Calculated properties

Na<sub>2</sub>Mg(SO<sub>3</sub>)<sub>2</sub>·2H<sub>2</sub>O [P-1] was studied in DFT-HSE06, where its computed minimum vertical gap between the valence and conduction bands equals 6.66 eV. Within DFT-HSE06, Ga2S5 [C2/m] is found to have a computed minimum vertical gap between the valence and conduction bands of 2.56 eV and a computed electronic band gap E<sub>g</sub> with SOC included of 2.13 eV. Within HSE06+D3, Cd<sub>4</sub>TeSe<sub>2</sub>S [I-42m] is found to have a computed minimum vertical gap between the valence and conduction bands of 1.63 eV, a computed electronic band gap E<sub>g</sub> with SOC included of 1.49 eV, a mass density of 5.65 g/cm³ and a formation energy with respect to competing phases of 10 meV atom⁻¹. Cu<sub>2</sub>SnSe<sub>2</sub>S [Cc] was studied in DFT-HSE06, where its computed minimum vertical gap between the valence and conduction bands equals 0.35 eV and its computed electronic band gap E<sub>g</sub> with SOC included equals 0.34 eV. Within DFT-HSE06, KNa<sub>2</sub>P<sub>3</sub>O<sub>9</sub> [P-1] is found to have a computed minimum vertical gap between the valence and conduction bands of 7.18 eV. Within DFT-HSE06, Li<sub>3</sub>Cr<sub>2</sub>VO<sub>6</sub> [C2/m] is found to have a computed minimum vertical gap between the valence and conduction bands of 3.13 eV. orthorhombic Zr<sub>3</sub>N<sub>4</sub> was studied in DFT-HSE06, where its computed minimum vertical gap between the valence and conduction bands equals 1.99 eV and its computed electronic band gap E<sub>g</sub> with SOC included equals 1.97 eV. As measured, it has a band gap of 1.8 eV (optical absorption). As measured, Zr3N4 (cubic Th3P4 type, I-43d) has a band gap of 1.6 eV (direct; spectroscopy combined with theory, soft X-ray spectroscopy). Be<sub>2</sub>GeO<sub>4</sub> [R-3] was studied in DFT-HSE06, where its computed minimum vertical gap between the valence and conduction bands equals 6.22 eV. LiNbO3-type LiUO<sub>3</sub> was studied in DFT-HSE06, where its computed minimum vertical gap between the valence and conduction bands equals 3.72 eV. Within DFT-HSE06, TaO2 [I41/a] (no spin) is found to have a computed minimum vertical gap between the valence and conduction bands of 1.55 eV and a mass density of 10.10 g/cm³. Measurements on TaO2 (P42/mnm) find a band gap of 0.3 eV (film, spectroscopic ellipsometry). Measurements on TaO2 (phase not stated) find a density of 10 g/cm³ (tetragonal). Within DFT-HSE06, Ba<sub>2</sub>Mg<sub>2</sub>(PO<sub>4</sub>)<sub>2</sub>(SeO<sub>3</sub>) [P2<sub>1</sub>/c] is found to have a computed minimum vertical gap between the valence and conduction bands of 6.39 eV. KLiGd2Mo4O16 [C2/c] was studied in DFT-HSE06, where its computed minimum vertical gap between the valence and conduction bands equals 4.75 eV. Ge4Se9 [Pca21] was studied in r2SCAN+D4, where its computed minimum vertical gap between the valence and conduction bands equals 1.73 eV. Rb<sub>2</sub>Sn<sub>2</sub>Te<sub>3</sub> [P2<sub>1</sub>/c] was studied in DFT-HSE06, where its computed minimum vertical gap between the valence and conduction bands equals 1.87 eV and its computed electronic band gap E<sub>g</sub> with SOC included equals 1.46 eV. Within DFT-HSE06, Ga<sub>2</sub>GeSe [I-42d] is found to have a computed minimum vertical gap between the valence and conduction bands of 1.10 eV, a computed electronic band gap E<sub>g</sub> with SOC included of 1.01 eV, a mass density of 5.03 g/cm³ and a formation energy with respect to competing phases of -1 meV atom⁻¹. Cu<sub>2</sub>HgSnSe<sub>2</sub>S<sub>2</sub> [C2] was studied in DFT-HSE06, where its computed minimum vertical gap between the valence and conduction bands equals 0.53 eV and its computed electronic band gap E<sub>g</sub> with SOC included equals 0.50 eV.